DFT results

Crystal; Space group; Case; Theory; Remark; Result; measured
PbSi3C2Ge2; P3m1, No. 156; -; DFT-r2SCAN; -; average DOS within approximately ±0.2 eV of the Fermi level 0.157 states/eV per atom; -
KNaZn2F6; Fm-3m, No. 225; under an applied pressure of 3 GPa; HSE03; -; calculated minimum direct energy gap 5.588 eV; -
MnNi7O8; Fm-3m; -; PBE+U; -; average volume per atom 9.6 Å^3/atom; -
Ga2AlP3; I-4m2, No. 119; -2.4% (001) biaxial strain; GW (G0W0@PBEsol); -; calculated VBM–CBM gap 2.08 eV; -
InAlN2; P3m1; on the lattice of GaAlN2; optB86b-vdW; -; electron band mass 0.22 mₑ; -
Fe5Co4Pd; P4/m, No. 83; under uniaxial strain of -1.6% in the [110] direction; DFT-PBEsol; -; "lattice parameter c 2.755 Å; calculated density 9.044 g/cm^3; mean nearest-neighbour distance 2.420 Å; shortest Pd–neighbor distance in the first coordination shell 2.563 Å; first-shell Pd bond distance (max.) 2.949 Å; average strain perpendicular to the loading direction 0.722 %"; -
PbGe3; P3m1, No. 156; -; DFT (LDA); -; "elastic constant C33 120.1 GPa; elastic constant C44 29.26 GPa"; -
AlB2-type scandium diboride; P6/mmm, No. 191; -; DFT-PBE; -; average volume per atom 10.1 Å^3/atom; volume 10.08 Å³/atom (diffraction)
Pb2Bi2Te5; P-3m1, No. 164; -; rVV10; -; "unit-cell parameter a 4.549 Å; lattice parameter c 18.39 Å; calculated density 7.405 g/cm^3; mean nearest-neighbour distance 3.131 Å"; "a = 4.46, c = 17.5 Å (hexagonal); Pb2Bi2Te5 (Pb2Bi2Se5 type, P-3m1): density 8.1 g/cm³ (film, from lattice parameters, electron diffraction)"
AgNi4In; P-6m2, No. 187; -; DFT-PBE; doubtful; average DOS within approximately ±0.2 eV of the Fermi level 0.840 states/eV per atom; -
AgIn; P-6m2; +3% biaxial strain in the (0001) plane; DFT-PBE; -; "average DOS within approximately ±0.2 eV of the Fermi level 0.305 states/eV per atom; Fermi velocity averaged over the Fermi surface 11.38 10⁵ m/s; half-trace of the in-plane stress tensor (compression negative) 1.853 GPa"; -
HfTa5C6; P-3m1, No. 164; -; DFT-PBEsol; -; E_f -0.75 eV atom⁻¹; -